monoclinic Br1 I5 Ti2 (No. 8) / DFT-HSE06 / largest spin moment on one atom: 0.943 μB
monoclinic Cr1 Mn2 Te6 (No. 12), on the lattice of V2CrTe6 / DFT-HSE06 / largest spin moment on one atom: 3.893 μB
orthorhombic K1 Np2 S6 (No. 71) / HISS / largest spin moment on one atom: 3.276 μB
orthorhombic As2 Ni11 Sb1 (No. 38) / DFT-PBE / largest spin moment on one atom: 0.000 μB
hexagonal iron monoxide (No. 194), spins up-up-down / MS-PBEl / largest spin moment on one atom: 3.548 μB; vs experiment: FeO (Fm-3m): ordered moment = 4.03 μB (for Fe, for the composition Fe₀.₉₉O, at 8 K, by neutron diffraction, on a powder)
rhombohedral Co1 Cu1 O6 Y2 (No. 148) / DFT-HSE06 / largest spin moment on one atom: 0.956 μB
trigonal Br6 Cd1 Cr1 K1 (No. 149) / DFT (LDA) / largest spin moment on one atom: 2.711 μB / magnetocrystalline anisotropy (positive for an easy axis): 0.000 meV/atom / magnetocrystalline anisotropy per volume (positive for an easy axis): 0.001 MJ/m³ / orbital moment of the most magnetic element: 0.020 μB
W2MoVTe8 (P3m1), +1.5% biaxial strain in the (0001) plane, other dimensions held / rev-vdW-DF2 / largest spin moment on one atom: 0.925 μB / energy relative to the unstrained cell: 4.980 meV/atom / mean in-plane stress, positive in tension: 2.077 GPa